DFT results

the titanium tantalum oxide TiTaO4 (P21/c, no. 14) was studied in SevenNet-0 (machine-learned potential), where its Hill shear modulus equals 74.06 GPa, its VRH Young's modulus equals 197.5 GPa, its largest normal-mode wavenumber at the simulation cell's Brillouin-zone center equals 671.7 cm⁻¹, its Hill-averaged Poisson ratio equals 0.333, its isotropic aggregate VP equals 6.495 km s⁻¹ and its transverse sound velocity vt of the polycrystalline aggregate equals 3.248 km s⁻¹.
Bi on a lattice site (Bi(Si)) in beta-tin Si (1/32 substitution) was studied in DFT-r2SCAN, where its electronic density of states near the Fermi level (within about 0.4 eV) equals 0.329 states/eV per atom.
A thin (311)-oriented layer of Rh (around 11 angstroms thick, outermost rhodium swapped out for cobalt) was studied in DFT-PBEsol, where its magnetic moment equals 0.5 μB/atom.
The (11-20) surface of Al2PSb (P3m1) (8.2 Å film) was studied in DFT-PBEsol, where its average distance from each atom to its closest neighbor equals 2.416 angstrom, its slab thickness between the outermost nuclei equals 7.291 angstrom and its smallest interatomic separation equals 2.317 angstrom.
Within WC, the (11-20) surface of Zn2STe (R3m) (8.1 Å film) is found to have an E_vac − E_VBM of 5.5 eV.
Within DFT-PBEsol, the titanium molybdenum nitride TiMoN2 (P-6m2, no. 187) is found to have an a of 2.840 angstrom, a cell length c of 5.525 angstrom, a ρ of 7.394 g/cc, an average distance from each atom to its closest neighbor of 2.136 angstrom and a smallest interatomic separation of 2.129 angstrom.
the (110) zinc blende ZnSe surface (F-43m, no. 216) (4.0 Å thick layer) was studied in DFT-PBEsol, where its electron affinity equals 3.4 eV. When it is measured, the electron affinity is 4.12 eV ((110) face, photoemission ionisation energy minus band gap).
Within WC, an ultrathin sheet of molybdenum sulfide MoS2 is found to have an electron affinity of 4.3 eV.
The (010) surface plane of hafnium titanium germanide HfTiGe2 (Amm2, no. 38) (3.8 Å thick layer) was studied in r2SCAN+rVV10, where its electronic density of states near the Fermi level (within about 0.2 eV) equals 0.994 states/eV per atom.
Within DFT-PBE, a Cu-for-Cd substitution (Cu(Cd)) in defect chalcopyrite CdGa2Te4 (1/5 substitution) is found to have a theoretical maximum bandgap in the neighbourhood of the Fermi energy of 0.998 eV and a theoretical energy separation between the highest filled and lowest empty states of 0.000 eV.
Within DFT-PBE, a Ga-for-In substitution (Ga(In)) in scandium indium oxide ScInO3 (R3c, no. 161) (1/8 substitution) (remark: doubtful: it includes the strain energy of another functional's geometry) is found to have a substitution energy E_sub of -0.4 eV.
Within r2SCAN0, Li4Nb3Mn3Te2O16 (Cm) (remark: not the ground state) is found to have a theoretical maximum bandgap in the neighbourhood of the Fermi energy of 2.756 eV, a theoretical energy separation between the highest filled and lowest empty states of 2.756 eV and a largest atomic spin magnetic moment of 4.589 μB.
Within PET-OMat-S+D3(BJ) (machine-learned potential), cuprite (Cu2O) is found to have a V/N of 13 Å^3/atom. When it is measured, the volume is 12.97 Å³/atom (diffraction).
The neutral As vacancy (V(As)) in In2AlP2As (P3m1, no. 156) (supercell of 24 atoms) was studied in DFT (LDA) (remark: doubtful: the moment doesn't fit the electron count, so bands are partly filled on this k-mesh), where its total magnetization of the cell equals 0.718 μB and its largest atomic spin magnetic moment equals 0.147 μB.
Within HSEsol, MnTe (P63/mmc) (remark: not the ground state) is found to have a theoretical Eg of 0.0 eV. Measurements on it find a band gap of 1.3 eV (roughly, an indirect gap, at liquid-helium temperature, on a bulk sample).
Within PET-OMAD-S+D3(BJ) (machine-learned potential), a Cl-for-Te substitution (Cl(Te)) (next to 1 Cd and 3 Mg) in magnesium cadmium zinc telluride MgCdZnTe3 (P63mc, no. 186) (1/18 substitution) is found to have a substitution energy E_sub of -0.7 eV.
The (11-20) surface of AgBiAsI (P3m1) (6.4 Å film) was studied in DFT-PBE, where its surface energy per unit area equals 0.3 J/m².
Within DFT-PBE, the potassium lead iodide K4PbI6 (Pbam, no. 55) is found to have a V/N of 44 Å^3/atom.
Within PET-MAD-S 1.6 (machine-learned potential), the (010) surface plane of hafnium titanium nitride HfTi3N2 (Amm2, no. 38) (10.4 Å thick layer) is found to have a surface energy per unit area of 2.3 J/m².
Within DFT-r2SCAN, the (010) surface plane of scandium indium aluminum nitride Sc2In3AlN6 (C2/m, no. 12) (9.6 Å thick layer) is found to have an E_vac − E_VBM of 4.0 eV.
Within DFT-PBEsol, a neutral Bi-on-Te antisite defect (Bi(Te)) in a sheet of Bi2Te2Se (-1% in-plane biaxial strain, 35-atom supercell) is found to have a thickness excluding van der Waals radii of 7.527 angstrom, a mean radial displacement of the defect's first coordination shell (positive outward) of -0.080 angstrom and a largest displacement of a host atom of 0.081 angstrom.
Within rVV10, Sn2GeSiO8 (P2/m) is found to have a conduction-band effective mass of 0.21 m₀.
Within DFT (LDA), the (010) surface plane of titanium niobium nitride Ti2NbN3 (Immm, no. 71) (8.6 Å thick layer) is found to have an electronic density of states near the Fermi level (within about 0.2 eV) of 0.527 states/eV per atom.
Within DFT-PBE, Ti2Ni2PtSi (P21/m) is found to have a heat of formation of -0.7 eV/atom.